First-principles data

formula, symmetry, case, theory, remark, result, experimental value
NbCo2Cu, Fm-3m, -, PBEsol, -, elastic constant C44 133.5 GPa; Voigt-Reuss-Hill Poisson ratio ν_VRH 0.386, -
Al4As2PSb, I-4, -, r2SCAN, -, lowest zone-center optical phonon frequency (negative if imaginary) 101.4 cm-1, -
Al4As3In2P3, #156, -, LDA, -, hole effective mass (harmonic mean over directions) 0.279 m0, -
B19 MoRh, -, uniaxial [010] strain of +1.2%, PBEsol, without LO-TO splitting, ω_max(Γ) 223 cm-1, -
Ag2Ni2SbSn, #99, -, MACE-MPA-0 (machine-learned potential), -, Voigt–Reuss–Hill shear modulus 25.51 GPa; Hill Young's modulus E_H 70.46 GPa; elastic constant C11 118.9 GPa; elastic constant C12 103.0 GPa; elastic constant C13 77.46 GPa; elastic constant C33 136.8 GPa, -
Hf3SnO8, I-42m, +2.4% biaxial strain in the (001) plane, PBEsol, -, energy difference ΔE with respect to the unstrained lattice 20.33 meV atom⁻¹; mean biaxial stress (tension positive) 11.80 GPa, -
Au2BaMg2, #139, -, PBEsol, -, compression modulus 52 GPa, -
AlPd2Zn, #225, -, PBEsol, -, V/N 13.9 Å³ per atom, -
K2NaLiZn2O4, Cm, on the lattice of Rb2NaLiZn2O4, r2SCAN, -, computed minimum direct band gap 2.002 eV, -
GaSn2Zr, #139, -, r2SCAN+D3(BJ)-ATM, -, density of states N(E) averaged over approximately E_F ± 0.2 eV 0.662 states/eV per atom; mean magnitude of the group velocity on the Fermi surface 4.643 10⁵ m/s, -
Se4SnSr3, #65, -, r2SCAN, -, V/N 30.2 Å³ per atom, -
LaHgHfBi3, P21/m, -, MACE-MPA-0 (machine-learned potential), -, E_form -0.38 eV/atom, -
AgLiMgO2, #12, -, HSE06, -, ⟨d⟩ from the Ag site to its 18 NNs 2.883 angstrom, -
Mg8Ni3Rh, #12, -, SevenNet-l3i5 (machine-learned potential), -, V/N 17.0 Å³ per atom, -
ZrSiO4, I41/amd, +4.5% biaxial strain in the (110) plane, vdW-DF-C09, -, V/N 11.3 Å³ per atom, unstrained ZrSiO4 (I41/amd): volume = 10.90 Å³/atom (diffraction)
Br3CaIn, #63, -, evGW0@PBEsol, -, computed energy gap 4.72 eV, -
Cu2PtTi, #123, -, LAK, -, density of states N(E) averaged over approximately E_F ± 0.2 eV 1.215 states/eV per atom; mean magnitude of the group velocity on the Fermi surface 2.609 10⁵ m/s, -
MoW2, #65, -, r2SCAN, -, e-ph coupling constant 0.305; electron mean free path λ (300 K) 15.65 nm, -
Sr6InGa2Si3, C2, -, r2SCAN, -, mean In–neighbor distance (2 nearest neighbors) 2.738 angstrom; mean Ga–neighbor distance (2 nearest neighbors) 2.584 angstrom, -
Ca2MgZn3, #166, -, r2SCAN, -, e-ph resistivity at 300 K (I ∥ ab) 20.39 μΩ·cm; c-axis resistivity due to electron-phonon scattering at 300 K 21.83 μΩ·cm; e-ph coupling constant 0.547; electron mean free path λ (300 K) 6.010 nm, -
CsO8S2Sc, #164, -, HSE06, -, computed minimum direct band gap 6.266 eV, -
NbTa4Zr, #10, -, optB88-vdW, -, density of states N(E) averaged over approximately E_F ± 0.4 eV 1.400 states/eV per atom, -
N6V5W, #189, -, PBEsol, -, E_form -1.28 eV/atom, -
Cu3Mg2W, #123, -, SOGGA, -, V/N 14.2 Å³ per atom, -